LiIrS2 (P-3m1) / PBEsol / calculated smallest direct gap: 1.211 eV
ordered Sn0.25Si0.125Ge0.625 (Cm) / LDA (remark: doubtful: the gap is so narrow that the bands may be crossed or inverted) / calculated smallest direct gap: 0.040 eV
SrAg2S2 (P-3m1) / HSE06 / calculated smallest direct gap: 1.871 eV
InAl3P3Bi (P3m1), pressurized to 1.5 GPa / HSE06 / calculated smallest direct gap: 0.351 eV
Cs4TlCl5 (I4) / N12-SX / calculated smallest direct gap: 5.281 eV
In2S3 (C2/m), +3% (001) biaxial strain / HSE06 / calculated smallest direct gap: 1.859 eV [measured: unstrained In2S3 (β, tetragonal, spinel type, I41/amd): smallest direct gap 2.03 eV]
Cs5F4Cl (C2/m), +3.38% [100]/[010] shear strain / PBEsol / calculated smallest direct gap: 5.147 eV
2H-WSe2 (P63/mmc), +4.5% biaxial strain in the (0001) plane / optB88-vdW / calculated smallest direct gap: 1.024 eV [measured: unstrained WSe2 (P63/mmc): smallest direct gap 1.62 eV (spectroscopic ellipsometry)]
BeZnSeTe (Pmm2), +2.4% uniaxial strain along [001] / r2SCAN / calculated smallest direct gap: 1.881 eV
CaZnOSe (P6_3mc), lattice fixed to that of CaZnOS / TM / calculated smallest direct gap: 2.549 eV
KLiMg2Bi2 (P4mm) / r2SCANh / calculated smallest direct gap: 1.279 eV
MgB2GeN4 (I-42m), -1.2% strain applied along the [100] axis / HSE06 / calculated smallest direct gap: 4.481 eV
Ga5Al3TeSe7 (P3m1), -1.5% (0001) biaxial strain / HSE06+D3(BJ) / calculated smallest direct gap: 1.524 eV / energy relative to the unstrained cell: 4.363 meV/atom / mean in-plane stress, positive in tension: -1.968 GPa
Sn2Mg2S3Se (Pmm2) / GW (G0W0@r2SCAN) / calculated smallest direct gap: 1.045 eV
Cs3F2Cl (P-3m1) / HSE06 / calculated smallest direct gap: 6.290 eV
Rb2ZnGeS4 (I-42m), lattice fixed to that of Rb2ZnGeSe4 / DD-RSH-CAM / calculated smallest direct gap: 4.571 eV
CdZn2SeTe2 (Imm2) / DD-RSH-CAM / calculated smallest direct gap: 2.214 eV
Cu2CdGeSSe3 (Cm), pressurized to 4 GPa / HSE12s / calculated smallest direct gap: 1.406 eV
Ag2SrI4 (C2/m) / HSE06 / calculated smallest direct gap: 3.563 eV / hole mass (harmonic mean over directions): 0.788 m_e
Cs3TaSeTe3 (R3m) / r2SCAN / calculated smallest direct gap: 1.978 eV
Mg4Bi2AsPO12 (Amm2) / HSE06 / calculated smallest direct gap: 4.956 eV
langasite-type Ca3Ga3Si2TaO14 / DSH+SOC / calculated smallest direct gap: 7.833 eV
CsKNa2Te2 (P4mm) / PBEsol / calculated smallest direct gap: 1.949 eV
InAlO3 (R3c), lattice fixed to that of BiAlO3 / DD-RSH-CAM / calculated smallest direct gap: 4.519 eV
zinc-blende AlSb, pressurized to 3 GPa / HSE06 / calculated smallest direct gap: 2.690 eV [measured: AlSb (zincblende, F-43m) at ambient pressure: smallest direct gap 2.2 eV (300 K)]
BaPdO3 (R-3) / mTASK / calculated smallest direct gap: 1.256 eV
CuIrSiS4 (Imma), lattice fixed to that of CuIrGeS4 / HSE06 / calculated smallest direct gap: 2.127 eV
Ba3Sr4O7 (Immm), -2.4% uniaxial strain along [001] / r2SCAN / calculated smallest direct gap: 2.881 eV
2H-CuAlO2 (P6_3/mmc), -1.5% strain applied along the [1-100] axis / HSE06 / calculated smallest direct gap: 3.921 eV
HfTi3Si2C6 (P3m1) / GLLB-SC / calculated smallest direct gap: 1.747 eV
In2Ga2AsP2Sb (P2), pressurized to 2 GPa / HSE06 / calculated smallest direct gap: 0.707 eV
Ag2CdGeSe4 (I-42m), lattice fixed to that of Ag2CdSnSe4 / HLE17 / calculated smallest direct gap: 0.577 eV